Simulation summary

Within HISS, the (110) surface plane of Ru2CoCuAl4 (space group P4mm, tetragonal) (6.3 Å film) is found to have a calculated E_gap of 0.0 eV.
A (11-20)-oriented slab of Ba2MgAu6Al (about 10 Å thick (on the ordered crystal's own axes), with Pt for the outermost Au) was studied in HSE06, where its calculated E_gap equals 0.0 eV.
Within HSE06, a (100) film of Sc4FeCo3 (about 9 Å thick ({110} on the underlying cubic axes), with Ru for the outermost Co) is found to have a calculated E_gap of 0.0 eV.
Within r2SCAN, the (11-20) surface plane of LiBaInCl6 (space group P312, trigonal) (13.1 Å film) is found to have a calculated E_gap of 3.5 eV.
Within HSEsol, the (001) surface plane of AuInTe2 (space group I-42m, tetragonal) (20.7 Å film) is found to have a calculated E_gap of 1.9 eV.
The (100) surface of Pb4SnSSe4 (space group I4/m) (9.5 Å film) was studied in HSE06, where its calculated E_gap equals 1.4 eV.
SrCuGe (space group P2_13, cubic) was studied in PBEsol, where its calculated E_gap equals 0.0 eV.
The (110) surface of Ca2Bi3 (space group C2/m) (12.0 Å film) was studied in PBEsol, where its calculated E_gap equals 0.0 eV.
Within HSE06, PdAs2 (space group Pa-3) is found to have a calculated E_gap of 0.0 eV.
Within HSE06, a (100)-oriented slab of RbCaSb (about 11 Å thick, with Ba for the outermost Ca) is found to have a calculated E_gap of 1.1 eV.
Within r2SCAN, a 2D form of VCl3 (space group R-3, rhombohedral) (2 layers) is found to have a calculated E_gap of 0.5 eV. Experiment gives VCl3 (R-3) a band gap of 2.08 eV (film, 1 layer, 4.3 K, scanning tunnelling spectroscopy).
Within MS-PBEl, PtPd3Bi8 (space group R-3, rhombohedral) is found to have a calculated E_gap of 0.0 eV.
Within HSE12s, La2Rh3Hg (space group R-3m, rhombohedral) is found to have a calculated E_gap of 0.0 eV.
Ti3Co2RuSi3 (space group Amm2) was studied in LDA, where its calculated E_gap equals 0.0 eV.
The (11-20) surface plane of Ti2PtNiAl2 (space group P-6m2, hexagonal) (6.5 Å film) was studied in HSE06, where its calculated E_gap equals 0.0 eV.
A (100) film of LaZnGa3 (about 9 Å thick, with Tl for the outermost Ga) was studied in MVS, where its calculated E_gap equals 0.0 eV.
Hf2AsP (space group R-3m, rhombohedral) was studied in HSE06, where its calculated E_gap equals 0.0 eV.
CuIrS2 (space group P2/m) was studied in HSE06, where its calculated E_gap equals 1.1 eV.
The (010) surface plane of LaAu3As2 (space group P-1, triclinic) (14.1 Å film) was studied in HSEsol, where its calculated E_gap equals 0.0 eV.
The (110) surface plane of Ni3Cu (space group P4/mmm, tetragonal) (5.2 Å film) was studied in r2SCAN, where its calculated E_gap equals 0.0 eV.
BaHg2AlGe (space group C2, monoclinic) was studied in SG4, where its calculated E_gap equals 0.0 eV.
The (010) surface plane of NbCo (space group Pnma, orthorhombic) (4.0 Å film) was studied in HSE06, where its calculated E_gap equals 0.0 eV.
Within HSE06, the (001) surface plane of WPt2 (space group Cmcm, orthorhombic) (4.5 Å film) is found to have a calculated E_gap of 0.0 eV.
The (100) surface plane of Hg3Zn2Te5 (space group I-4m2, tetragonal) (8.9 Å film) was studied in HSE06, where its calculated E_gap equals 1.6 eV.